Calculated properties

tetragonal Pb1 Sn1 Te2(110) slab (space group P4/mmm, No. 123), t$_{film}$ = 6.4 Å; DFT (PBEsol); E$_{vac}$ − E$_{VBM}$ 4.14 eV
trigonal ordered GaSe$_{0.75}$S$_{0.25}$ (space group P3m1, No. 156), point defect Al$_{Ga}$ (site 1 of 4), site fraction 1/16; PET-OMat-S+D3(BJ) (machine-learned potential); substitution energy E$_{sub}$ -0.25 eV
orthorhombic Cd1 S2 Se1 Zn2(100) slab (space group Imm2, No. 44), t$_{film}$ = 5.9 Å; HSE06@PBE; E$_{vac}$ − E$_{VBM}$ 6.46 eV
orthorhombic Pd1 Sn4 (space group Ccce, No. 68); DFT (PBEsol); lattice parameter along the a axis 6.428 Å; unit cell dimension b 11.44 Å; c-axis lattice parameter 6.410 Å; theoretical density 8.194 g/cm3; average nearest-neighbor distance ⟨d$_{NN}$⟩ 2.779 Å; minimum nearest-neighbour distance 2.779 Å [measured: a = 6.442, b = 11.445, c = 6.389 Å (diffraction, on the paper's own axes)]
rhombohedral Al1 Ga1 O3(11$\bar{2}$0) slab (space group R$\bar{3}$, No. 148), t$_{film}$ = 7.4 Å; DFT (r2SCAN); electron affinity 4.27 eV
MgTe (space group P63mc), (10-10) surface, 11.8 Å film; DFT (PBEsol); average nearest-neighbor distance ⟨d$_{NN}$⟩ 2.727 Å; film thickness (nucleus to nucleus) 11.19 Å; minimum nearest-neighbour distance 2.629 Å
KNaSe (space group F-43m), P substituting for Se, 1 in 8; DFT (r2SCAN); lattice parameter along the a axis 7.302 Å; average nearest-neighbor distance at the 8-coordinate dopant site 3.173 Å; change in average atomic volume 0.296 %
monoclinic ordered Al$_{1.5}$Ga$_{0.5}$P$_{0.5}$Sb$_{0.5}$Bi (space group Cm, No. 8); PET-MAD-S 1.6 (machine-learned potential); volume 28.1 Å3/atom
A-type Y2O3 (space group P-3m1), (0001) surface, 5.9 Å film; DFT (r2SCAN); calculated minimum direct band gap 4.695 eV [measured: bulk Y2O3 (Ia-3): band gap 5.6 eV (approximate)]
orthorhombic ordered Cd$_{0.8}$Zn$_{0.2}$S$_{0.6}$Se$_{0.4}$(100) slab (space group Imm2, No. 44), t$_{film}$ = 8.2 Å; DFT (r2SCAN); calculated minimum direct band gap 2.135 eV
rhombohedral As2 Ga5 In2 P5 (space group R3m, No. 160); DFT (PBE); formation energy from the elements -0.33 eV/atom
monoclinic Mo2 S6 W1 (space group Cm, No. 8), two-dimensional (2D) nanosheet, 4L; HSE06@PBE (remark: doubtful); electron affinity 3.76 eV
Cs3RbBr2I2 (space group R-3m); DFT (PBEsol); volume 49.1 Å3/atom
In2Ga2P3Bi (space group Cm), (010) surface, 10.2 Å film; DFT (LDA) (remark: doubtful: it includes the strain energy of another functional's geometry); specific surface energy 0.58 J m⁻²
monoclinic Hg2 Mg1 S6 Zn3 (space group Cm, No. 8), point defect v$_{S}^{×}$ (site 5 of 6), 24-atom supercell, elemental reference states; DFT (PBE); formation energy E$_{f}$ 1.58 eV
Si-I; WC; longitudinal wave velocity of the polycrystalline aggregate 8.666 km/s; transverse elastic wave velocity in the polycrystal 5.139 km/s; Debye temperature from elastic constants 621.4 K [measured: longitudinal speed of sound 9.04 km/s, transverse speed of sound 5.3 km/s (cubic), Debye temperature 650 K (diamond)]